First-principles data

When Mn2O3 (space group #148) ((0001) plane strained biaxially by -1%) is calculated with PBEsol (remark: without LO-TO splitting), the highest phonon wavenumber at q = 0 (without LO–TO splitting) is 594 cm⁻¹. We ran PBEsol on Pt7PdW2Mo2 (space group #25) ((001) plane strained biaxially by +1.5%, remaining dimensions unchanged) and found that its average DOS within approximately ±0.4 eV of the Fermi level is 0.575 states/eV per atom, its strain energy per atom is 14.59 meV atom⁻¹ and its mean biaxial stress (tension positive) is 10.16 GPa. We ran MACE-MPA-0 (machine-learned potential) on SbAl4PAs4 (space group Imm2) and found that its ΔHf is -0.3 eV/atom. When V4TaZr (space group #51) is calculated with PBEsol, the average DOS within approximately ±0.4 eV of the Fermi level is 1.466 states/eV per atom. We ran r2SCAN on Co2USi2 (space group #69) and found that its average DOS within approximately ±0.4 eV of the Fermi level is 0.874 states/eV per atom, its DOS spin polarization near EF is 46.04 % and its largest local spin magnetic moment μ_spin is 2.019 μ_B. When Cu3PtY2La2 (space group #8) is calculated with r2SCAN+SOC, the average DOS within approximately ±0.4 eV of the Fermi level is 0.803 states/eV per atom. When In5N2Sb3 (space group #44) is calculated with r2SCAN, the average DOS within approximately ±0.2 eV of the Fermi level is 0.230 states/eV per atom. We ran r2SCAN on NiPt5Fe4 (space group #123) and found that its average volume per atom is 14 Å³ per atom. We ran PBEsol+D3(BJ) on ordered Cs0.5Rb0.5Te0.5Se0.5 (space group #156) (remark: doubtful: it includes the strain energy of another functional's geometry) and found that its ΔHf is -1.0 eV/atom. When IrPtNi2Al4 (space group R-3m) is calculated with r2SCAN, the mass per unit volume is 9.794 g/cm³, the mean NN distance is 2.525 Å, the a is 4.181 Å, the c-axis length is 20.59 Å and the mean distance between the platinum site and the 8 closest atoms is 2.573 Å. We ran HSE06 on NbHfN (space group #129) and found that its elastic stiffness coefficient c33 is 432.9 GPa, its elastic stiffness coefficient c44 is 130.2 GPa, its VRH Poisson's ratio is 0.259, its aggregate compressional wave velocity VP is 5.943 km/s, its transverse wave speed cT in a polycrystalline solid is 3.389 km/s and its Debye temperature (elastic) is 465.3 K. We ran r2SCAN on W8Mo (space group #139) and found that its mass per unit volume is 18.13 g/cm³, its mean NN distance is 2.745 Å, its a is 9.507 Å, its c-axis length is 3.175 Å and its mean distance between the molybdenum site and the 8 closest atoms is 2.745 Å. We ran r2SCAN on perovskite NiLaO3 (space group #167) (uniaxial strain ∥ [1-100]: +1.2%) (remark: doubtful: the differences between the cells may be largely numerical noise or rounding) and found that its average DOS within approximately ±0.2 eV of the Fermi level is 0.293 states/eV per atom. When Mo3VS7Se (space group #156) is calculated with r2SCAN+D3(BJ), the magnetic moment is 0.1 μB per atom. When Li2CsCl3 (space group #115) is calculated with PBEsol, the elastic stiffness coefficient c33 is 28.23 GPa, the elastic stiffness coefficient c44 is 14.72 GPa, the VRH Poisson's ratio is 0.298, the aggregate compressional wave velocity VP is 3.604 km/s, the transverse wave speed cT in a polycrystalline solid is 1.932 km/s and the Debye temperature (elastic) is 221.0 K. We ran rVV10 on C10F22 (space group #2) and found that its electron band mass is 2.38 m_0. We ran HSE06 on a 2D sheet of ordered Sn0.5Ge0.5Se2 (remark: doubtful: this k-mesh is coarse for a metal) and found that its ionisation energy is 6.3 eV. We ran rev-vdW-DF2 on In2Se5 (space group #9) (uniaxial strain ∥ [100]: -3%) and found that its harmonic average of the effective mass of holes over crystal directions is 0.964 m_0, its strain energy per atom is 3.782 meV atom⁻¹ and its uniaxial stress (+ tensile, − compressive) is -1.471 GPa. We ran r2SCAN0 on CsCuBr3 (space group I4/mmm) (+2.4% uniaxial strain along [001]) (remark: doubtful) and found that its theoretical VBM–CBM gap is 1.3 eV. When unstrained CsCuBr3 (orthorhombic, face-sharing octahedral dimers, C2221) is measured, the band gap is 1.8 eV (powder, 300 K, diffuse reflectance UV-Vis). When PdTa (space group #129) ((001) plane strained biaxially by -1.5%) is calculated with r2SCAN, the average volume per atom is 16 Å³ per atom. When SnPbO3 (space group #148) is calculated with rev-vdW-DF2, the strong-absorption edge at α = 10 × 10⁴ cm⁻¹ is 2.991 eV, the R at 589 nm is 18.50 %, the real refractive index (589 nm) is 2.510, the absorption index k at 589 nm is 0.000, the real refractive index (193 nm) is 1.727 and the absorption index k at 193 nm is 1.229. We ran PBEsol on Sr2GeO4 (space group #70) (uniaxial strain ∥ [100]: +0.8%) and found that its electron band mass is 0.39 m_0. We ran PBEsol on GaAuSe2 (space group #166) and found that its average volume per atom is 23 Å³ per atom. When TaCoSr2O6 (space group #225) is calculated with r2SCAN, the ΔHf is -2.9 eV/atom. When GaIn2Se2S (space group #156) (sheared by +2.4% between the [1-100] and [0001] axes) is calculated with rev-vdW-DF2, the harmonic average of the effective mass of holes over crystal directions is 0.122 m_0, the strain energy per atom is 0.528 meV atom⁻¹ and the shearing stress is 0.271 GPa. When In2Au6Ge (space group #12) (at the lattice parameters of Au6In2Ag) is calculated with HSE06, the average DOS within approximately ±0.2 eV of the Fermi level is 0.285 states/eV per atom. When CdNaSi (space group #129) is calculated with r2SCAN, the ΔHf is 0.1 eV/atom. When AmS2 (space group #11) is calculated with HSE06 (remark: not the ground state), the theoretical VBM–CBM gap is 0.0 eV. When NbS (space group #129) is calculated with SevenNet-0 (machine-learned potential), the elastic stiffness coefficient c44 is 28.43 GPa, the VRH Poisson's ratio is 0.337, the aggregate compressional wave velocity VP is 4.350 km/s, the transverse wave speed cT in a polycrystalline solid is 2.159 km/s and the Debye temperature (elastic) is 283.9 K. When BiInNaH (space group #186) is calculated with HSE06, the average volume per atom is 26 Å³ per atom. We ran EAM (force field) on Ni7Ta (space group #139) and found that its elastic stiffness coefficient c44 is 117.3 GPa, its VRH Poisson's ratio is 0.304, its aggregate compressional wave velocity VP is 5.399 km/s, its transverse wave speed cT in a polycrystalline solid is 2.865 km/s and its Debye temperature (elastic) is 423.5 K. When Sr4Ag6AlGa (space group Fmm2) is calculated with PBEsol, the ΔHf is -0.3 eV/atom.